Simulation summary

## (010)-oriented Pb3S2Se surface (No. 15), 12.7 Å film
r²SCAN results
E_vac − E_VBM: 4.76 eV

## (010)-oriented Ba2SiO4 surface (No. 11), 14.2 Å film
HSE12s results
E_vac − E_VBM: 6.50 eV

## Cs-Rb-Bi compound Cs3Rb3Bi2 (No. 156), (11-20) face, 12.9 Å film
GGA-PBEsol results
E_vac − E_VBM: 2.30 eV

## (100)-oriented Rb2SiH5F surface (No. 107), 8.6 Å film
HSEsol results
E_vac − E_VBM: 4.92 eV

## AgGaTe2 (R3m), (11-20) surface, 11.1 Å film
HSE06 results
E_vac − E_VBM: 5.29 eV

## (11-20)-oriented GaAl3N2P2 surface (No. 156), 3.5 Å film
HISS results
E_vac − E_VBM: 6.71 eV

## zirconium titanium tin sulfide ZrTi2Sn2S10 (No. 12), 2D slab, 1 layer
r²SCAN+D3(BJ) results
E_vac − E_VBM: 6.74 eV

## (10-10)-oriented NaGeP surface (No. 186), 12.5 Å film
HISS results
E_vac − E_VBM: 4.06 eV

## anatase (TiO2), (101) face, 3.5 Å film
r²SCAN results
E_vac − E_VBM: 8.15 eV
lab value: ionisation energy = 8.07 eV ((101) face, photoelectron spectroscopy)

## (001)-oriented PdTeI surface (No. 131), 11.2 Å film
r²SCAN+SOC results
E_vac − E_VBM: 5.45 eV

## hafnium tin platinum sulfide HfSnPtS6, Sb substituting for Pt (Sb_Pt) in a sheet, 1 in 4
HSE06 results
E_vac − E_VBM: 5.95 eV

## Hf3TiS4Se4 (No. 8), 2D slab, 1 layer
HSE06+D3 results
E_vac − E_VBM: 6.22 eV

## indium gallium aluminum sulfide InGa2AlS6 (No. 15), (001) face, 6.2 Å film
SCAN+rVV10 results
E_vac − E_VBM: 6.65 eV

## MnS2O6F2 (No. 147), 2D slab, 1 layer
rVV10 results
E_vac − E_VBM: 6.40 eV

## (010)-oriented La3PAs2 surface (No. 71), 12.1 Å film
HSE06 results
remark: doubtful: this k-mesh is coarse for a metal
E_vac − E_VBM: 3.90 eV

## (11-20)-oriented ScSH surface (No. 187), 3.5 Å film
TASK results
E_vac − E_VBM: 6.52 eV